r2SCAN+rVV10 gives tetragonal La2Pt2Te (space group No. 127) a mean atomic volume of 24.9 A^3/atom.

r2SCAN+rVV10 gives monoclinic C4H5N3S (space group No. 14) a mean atomic volume of 10.6 A^3/atom. In the lab, C4H5N3S (P21/c) shows a volume of 11.17 Å³/atom (150 K, diffraction).

r2SCAN predicts that monoclinic Na2PdF5 (space group No. 12) has a mean atomic volume of 14.8 A^3/atom.

r2SCAN+rVV10 predicts that monoclinic CsPrSiTe4 (space group No. 11) has a mean atomic volume of 37.6 A^3/atom.